Computed values

Compound & Symmetry & System & Method & Remark & Result & expt. \\
\hline
Ga3 Ta2 Zn1 & R-3m, rhombohedral & - & WC & - & mean density of states in a window of roughly ±0.2 eV centred on E_F 0.234 states/eV per atom & - \\
Al7P4As2Sb & R3m & - & r²SCAN & - & hole eff. mass (directional harmonic avg.) 0.298 mₑ & - \\
Ag1 As1 La1 & P63/mmc, hexagonal & - & HSE & - & lowest q = 0 optical phonon frequency ν_opt (minus sign if imaginary) 55.97 cm^-1 & - \\
Pd1 Sc1 Sn1 & F-43m, cubic & on the lattice of ScNiSn & HSE & - & theoretical energy band gap 0.00 eV & - \\
Hf1 Mg1 Pt1 Zn1 & F-43m, cubic & -0.75% biaxial strain in the (001) plane & LDA (VWN) & - & mean density of states in a window of roughly ±0.2 eV centred on E_F 0.461 states/eV per atom; average electron speed at the Fermi level 4.290 10⁵ m/s & - \\
Ca2Mn3As2O2 & I-4m2 & - & GGA-PBEsol & without LO-TO splitting & highest optical phonon frequency at Γ 549 cm^-1 & - \\
Ba2Cd2Au4ZnAg & C222 & - & GGA-PBEsol & - & shear sound speed (polycrystalline) 1.147 km s⁻¹; Debye temperature from elastic wave velocities 134.6 K & - \\
Cd5 S2 Te3 & I-4m2, tetragonal & - & Stillinger-Weber (force field) & - & lowest q = 0 optical phonon frequency ν_opt (minus sign if imaginary) 46.08 cm^-1 & - \\
Cu1 Mg1 Rh1 Sn1 & F-43m, cubic & - & PET-OMat-S (machine-learned potential) & - & mean atomic volume 16.1 A^3/atom & - \\
C1 N2 O2 Y2 & P63/mmc, hexagonal & +2.25% uniaxial strain along [0001], other dimensions held & LAK & - & theoretical energy band gap 4.22 eV & - \\
Cu1 O1 & P42/mmc, tetragonal & -0.8% uniaxial strain along [100] & r²SCAN & - & mean atomic volume 10.7 A^3/atom & unstrained Cu1 O1 (C2/c): volume = 9.85 Å³/atom (diffraction) \\
As2 Ga3 In2 N3 & R3m, rhombohedral & - & GGA-PBEsol & - & G_VRH 41.01 GPa; VRH Young's modulus 107.7 GPa; elastic constant C11 154.1 GPa; elastic constant C12 61.63 GPa; elastic constant C13 56.86 GPa; elastic constant C33 215.0 GPa & - \\
YZnNiPb2 & I-4m2 & - & HSE & without LO-TO splitting & highest optical phonon frequency at Γ 177 cm^-1 & - \\
Cd1 Mg2 O3 & Immm, orthorhombic & - & MACE-MPA-0 (machine-learned potential) & - & mean atomic volume 11.1 A^3/atom & - \\
Li2MgTiSe4 & P2/m & on the lattice of Li2MgZrSe4 & r²SCAN & - & lowest q = 0 optical phonon frequency ν_opt (minus sign if imaginary) -130.3 cm^-1 & - \\
Au1 C1 Mn1 Sc2 & P4/mmm, tetragonal & at 2 GPa & AM05 & not the ground state & net magnetic moment μ 0.44 μB per atom & - \\